Simulation summary

derived from HSE06, and from the study of doping limits (r2SCAN, against HSE06's band edges) gives wurtsalt ZnZrN2 [P3m1] an energy difference between the n-type and p-type doping limits of 1.06 eV.
DD-RSH-CAM with spin-orbit coupling predicts that palmierite-type Pb3V2O8 has a calculated lowest direct band-to-band transition energy minus band gap in DD-RSH-CAM of 0.18 eV.
HSE06 gives monoclinic RbCr3O8 [C2/m] a calculated energy band gap of 3.20 eV.
HSE06+D3 gives Mg2Ga2Se2S3 [P-3m1] a calculated energy band gap of 2.71 eV.
r²SCAN gives a monoclinic Sr2IrTaO6(100) slab [C2/m] (remark: may be polar) a surface energy of 1.47 J m-2.
r²SCAN gives monoclinic AgBi5Nb4O18 [Cm] an ion-clamped dielectric constant (r²SCAN) of 5.85.
r2SCAN+rVV10 gives monoclinic Ca16Bi31SbO64 [Cm] a D_calc of 7.26 g/cm^3 and an E_coh per atom of 4.57 eV per atom.
G0W0@r2SCAN gives hexagonal Al4SiC4 (start: r²SCAN) a lowest direct r2SCAN+G0W0 bandgap of 2.92 eV and a minimum direct gap minus fundamental gap from G0W0 on top of r2SCAN of 0.71 eV. Measurements on it find a smallest direct gap of 3.2 eV (hexagonal wurtzite-type Al4SiC4, phase modulated spectroscopic ellipsometry).
r2SCAN+U, scaled to measurement predicts that orthorhombic Li3Ca2SbO6 [Fddd] has a r2SCAN+U-derived photon energy of Mn(II) emission of 1.68 eV.
r²SCAN predicts that rhombohedral RhCu4 [R-3m] has a bulk modulus of 183 GPa.
r²SCAN predicts that trigonal LiYAg2Sb2 [P-3m1] has a calculated energy band gap of 0.00 eV.
r²SCAN gives hexagonal Zr2GeTe [P63/mmc] a bulk modulus of 86 GPa.